According to DFT (PBEsol), the (112̄0) Hf₂N₂Se surface in P6₃/mmc (7.2 Å film) has a valence band maximum below the vacuum level of 5.85 eV.
According to r2SCANh, Al on the B site (AlB) in B₂MnO₆Ti in R3̄ (25% Al) has a calculated largest spacing between adjacent energy levels near the Fermi level of 2.737 eV, a calculated occupied-unoccupied gap of 2.737 eV, a net spin magnetization integrated over the cell of 10 μ_B and a max. atomic spin moment ms of 4.446 μ_B.
At the r2SCAN0 level, AlInLa₂Se₄ in Pm (remark: doubtful: it includes the strain energy of another functional's geometry) shows a ΔE_mix vs. Pmc21 LaInSe₂ and Pmc21 LaAlSe₂ of 9.085 meV per atom.
According to r2SCAN+rVV10+SOC, Pb on the In site (PbIn) in InNTi₄ in P2₁/m (1 in 4) (remark: doubtful: it includes the strain energy of another functional's geometry) has an energy of substitution of 0.56 eV.
At the r2SCAN+rVV10 level, Co2B in I4/mmm shows a N(E) within ~0.4 eV of EF of 1.029 states/eV per atom, a spin polarisation in the vicinity of the Fermi level of -71.32 % and a max. atomic spin moment ms of 1.118 μ_B. Experiment gives Co2B (tetragonal CuAl2-type, I4/mcm) an ordered moment of 0.8 μB (for Co).
According to HSE03, Ge on the Ga site (GeGa) (4-fold site) in FeGa₄Sr in Pmma (1 in 16) (remark: doubtful: a label or description may not fit the structure that was computed) has a net spin magnetization integrated over the cell of 7.798 μ_B.
According to r2SCAN+D3(BJ)-ATM, Br substituting for Cl in KO2Cl in Cmcm (1 in 8) has a calculated largest spacing between adjacent energy levels near the Fermi level of 2.218 eV and a calculated occupied-unoccupied gap of 2.218 eV.
At the PET-MAD-S 1.6 (machine-learned potential) level, La₅Mg₆Sr in Immm shows a bulk modulus B0 of 30 GPa.
According to hybrid DFT (HSE06), a neutral O interstitial in PtNi2B in Cmcm (24-atom cell) has a N(E) within ~0.4 eV of EF of 0.334 states/eV per atom.
According to HSEsol, IrSiTa in F4̄3m has a calculated largest spacing between adjacent energy levels near the Fermi level of 1.401 eV and a calculated occupied-unoccupied gap of 1.401 eV.
At the optB88-vdW level, Sn substituting for In in D019 Ti3In in P63/mmc (1 in 6) (remark: doubtful: it includes the strain energy of another functional's geometry) shows an energy of substitution of -0.71 eV.
According to hybrid DFT (HSE06), Au on the Ni site (AuNi) (site 2 of 2) in Cu₅Ni₃Pt₂ in P6̄m2 (16.7% Au) (remark: doubtful) has a spin polarisation in the vicinity of the Fermi level of -8.58 % and a net spin magnetization integrated over the cell of 5.189 μ_B.
According to DFT (PBEsol), the (010) C₃Nb₂Ti surface in C2/m (14.0 Å film) has a N(E) within ~0.2 eV of EF of 0.363 states/eV per atom.
At the r2SCAN+SOC level, the (100) Ru₂Si₂Zr surface in I4/mmm (8.1 Å film) shows a N(E) within ~0.2 eV of EF of 0.565 states/eV per atom.
At the hybrid DFT (HSE06) level, a neutral Ag vacancy (VAg) (next to 8 Ag, 2 Mg and 4 Y) in Ag₅MgY₂ in I4/mmm (32-atom cell) shows a N(E) within ~0.4 eV of EF of 0.444 states/eV per atom.
According to AM05, Pb on the Mg site (PbMg) in cubic dimagnesium silicide (1 in 16) (remark: doubtful: it includes the strain energy of another functional's geometry) has an energy of substitution of 1.11 eV.
According to r2SCAN+D3(BJ)-ATM, the (100) Ag₂CaS₄Sn surface in I4̄2m (12.2 Å film) has an electron affinity χ of 4.08 eV.
At the DFT (r2SCAN) level, CsPbBr3 in Cmcm shows an average volume per atom of 38.9 Å3/atom. In the lab, CsPbBr3 (Pnma) shows a volume of 39.66 Å³/atom (293 K, diffraction).
According to DFT (LDA), IrPt₂S₆ in C2/m has a N(E) within ~0.4 eV of EF of 0.442 states/eV per atom.
At the LC-ωPBE level, Po₂RbSc in R3̄m shows a calculated E_gap of 5.47 eV.
According to r2SCAN+rVV10, C₄Cr₂NbTa in R3̄m has a calculated E_gap of 0.00 eV.
According to DFT (r2SCAN), AlHf₄P in I422 has a formation energy per atom of -0.76 eV per atom.
At the r2SCAN+D3(BJ) level, Nb₂S₈SnTi in C2 shows a N(E) within ~0.4 eV of EF of 0.434 states/eV per atom.
According to hybrid DFT (HSE06), the (112̄0) AlCuPt surface in P3̄m1 (6.4 Å film) has an electron work function of 4.91 eV.
At the hybrid DFT (HSE06) level, Ga on the Ge site (Ga_{Ge}) in GeSe₈V₄ in F4̄3m (1 in 4) shows a max. atomic spin moment ms of 2.068 μ_B.
According to hybrid DFT (HSE06), the (110) AgCuLaY surface in F4̄3m (10.2 Å film) has an electron work function of 2.99 eV.
According to hybrid DFT (HSE06), the (112̄0) Mo₃Ru₅ surface in P6̄m2 (6.8 Å film) has an electron work function of 4.22 eV.
At the optB88-vdW level, the (001) PdTa₂ surface in Fmmm (12.8 Å film) shows a N(E) within ~0.2 eV of EF of 0.985 states/eV per atom.
At the DD-r2SCANH level, As substituting for O (site 2 of 4) in TiO2(B) in C2/m (1 in 24) shows a calculated largest spacing between adjacent energy levels near the Fermi level of 2.194 eV, a calculated occupied-unoccupied gap of 1.896 eV, a net spin magnetization integrated over the cell of 1 μ_B and a max. atomic spin moment ms of 0.676 μ_B. When TiO2 (TiO2 (B), C2/m) is measured, the band gap is 3.0 eV (n-type).
At the r2SCAN+D3(BJ)-ATM level, a neutral Ti antisite on the Ge site (TiGe) in GeO₈Ti₂Zr in Cmm2 (48-atom cell, from the pure elements) (remark: doubtful: it includes the strain energy of another functional's geometry) shows an E_f of -4.92 eV.
According to r2SCAN0, BiGa₈Se₇ in C2/m (close pair) (remark: doubtful) has a calculated largest spacing between adjacent energy levels near the Fermi level of 1.232 eV.
According to PET-MAD-S 1.6 (machine-learned potential), CHfN₂Zr₃ in C2 has an average volume per atom of 14.1 Å3/atom.